Computed values

formula  symmetry  case  method  remark  result  expt.
NbTe$_5$  Cmcm, No. 63  2D sheet, 2 layers thick  rVV10  -  electronic density of states near the Fermi level (within about 0.2 eV) 0.508 states/eV per atom  -
BiF3  Pnma  (100) surface, 9.8 Å film  r2SCAN+D4  -  surface energy γ 0.61 J m⁻²  -
Ba5SnGe2  Fmmm  Rb substituting for Ba (14-fold site), 1 in 20  HISS  -  electronic density of states near the Fermi level (within about 0.4 eV) 0.389 states/eV per atom  -
PtCo$_3$  I4/mmm, No. 139  -  MACE-MPA-0 (machine-learned potential)  -  Voigt–Reuss–Hill shear modulus 114.4 GPa; polycrystalline Young's modulus (Hill) 292.7 GPa; stiffness matrix element C11 328.5 GPa; stiffness matrix element C12 169.4 GPa; stiffness matrix element C13 164.9 GPa; stiffness matrix element C33 336.4 GPa  -
CoAu2Sn4  P-1  -  optB88-vdW  -  electronic density of states near the Fermi level (within about 0.4 eV) 0.522 states/eV per atom  -
MgZrPd2  P4/mmm  (110) surface, 6.8 Å film  DFT-r2SCAN  -  surface energy γ 1.26 J m⁻²  -
MoTa  I4/mmm, No. 139  Ta-site Ti (8-fold site), 1 out of 16  DFT-r2SCAN  -  a-axis lattice constant 4.533 Å; c-axis lattice parameter 12.96 Å; doped-site bond distance d$_{avg}$, averaged over the 8 nearest neighbours 2.812 Å; per-atom volume change ΔV/V$_0$ -0.244 %  -
Mo$_2$V  P2$_1$/m, No. 11  -  DFT-r2SCAN  -  electronic density of states near the Fermi level (within about 0.2 eV) 0.596 states/eV per atom  -
Ru$_6$NbTa$_2$Ti$_3$  I4/mmm, No. 139  -  r2SCAN+SOC  -  electronic density of states near the Fermi level (within about 0.4 eV) 1.030 states/eV per atom  -
NiO  R-3m  Ca substituting for Ni, 1 in 14  DFT-HSE06  -  computed widest band gap in the vicinity of the Fermi level 4.514 eV; computed E$_{LUMO}$ − E$_{HOMO}$ 4.514 eV; total magnetic moment per cell 2 μ_B; highest spin moment of any atom 1.696 μ_B  undoped NiO (R-3m): band gap 3.5 eV (4 K, optical reflectivity)
Sn$_2$InAg$_7$Au$_2$  P3m1, No. 156  neutral Au monovacancy (next to 6 Ag and 6 Au), relative to the pure elements, supercell of 48 atoms  DFT-HSE06  doubtful: it includes the strain energy of another functional's geometry  formation energy E$_f$ 0.71 eV  -
Nb$_5$Si$_2$P  Fmmm, No. 69  Si-site Zn, 1 out of 8  SOGGA11  doubtful: it includes the strain energy of another functional's geometry  energy of substitution 1.26 eV  -
PuTe$_2$ (001)  P4/nmm, No. 129  thickness t = 8.7 Å  DFT-r2SCAN  -  work function Φ 4.50 eV  -
Ni6Ga8Al  R-3  -  DFT (LDA)  -  electronic density of states near the Fermi level (within about 0.4 eV) 0.282 states/eV per atom  -
ErV2Ga4  I4/mmm  (100) surface, 9.8 Å film  DFT-PBEsol  -  electronic density of states near the Fermi level (within about 0.2 eV) 1.634 states/eV per atom; spin polarization near E$_F$ -54.93 %; highest spin moment of any atom 2.567 μ_B  -
Ni2CuAl4  R3m  neutral Cu-on-Ni antisite (next to 3 Al, 3 Cu and 6 Ni), 28-atom cell  DFT-r2SCAN  -  average displacement of first-nearest-neighbor atoms away from the defect site 0.015 Å; maximum host-atom displacement Δr$_{max}$ 0.043 Å  -
ordered Cd$_{0.25}$Hg$_{0.5}$Zn$_{0.25}$S  I$\bar{4}$2m, No. 121  Zn-site Ga, 1 out of 4  SG4  -  energy of substitution 0.54 eV  -
Al$_2$PtHf$_2$  P4/mbm, No. 127  neutral Pt self-interstitial, relative to the pure elements, supercell of 40 atoms  PET-MAD-S 1.6 (machine-learned potential)  -  formation energy E$_f$ -1.41 eV  -
NpPt  Cmcm  (010) surface, 10.3 Å film  DFT-r2SCAN  doubtful: the cells may be in different spin or electronic states, so their differences needn't come from the stated change  electronic density of states near the Fermi level (within about 0.2 eV) 0.931 states/eV per atom; spin polarization near E$_F$ 39.70 %; highest spin moment of any atom 3.993 μ_B  -
OsAl  -  (110) film, about 11 Å thick, with Ru for the outermost Os  DFT (LDA)  -  electronic density of states near the Fermi level (within about 0.2 eV) 0.890 states/eV per atom  -
PdIrGe$_2$  Pmn2$_1$, No. 31  -  DFT-HSE06  -  electronic density of states near the Fermi level (within about 0.4 eV) 0.138 states/eV per atom  -
TaPtCu4  F-43m  -  DFT-r2SCAN  -  ΔE$_f$ -0.20 eV atom⁻¹  -
Hf3Rh2Al3  P-62m  -  TM  -  electronic density of states near the Fermi level (within about 0.4 eV) 0.502 states/eV per atom  -
GaMg$_2$  P6$_3$/mmc, No. 194  -  PBEsol+D3(BJ)  -  electronic density of states near the Fermi level (within about 0.2 eV) 0.368 states/eV per atom  -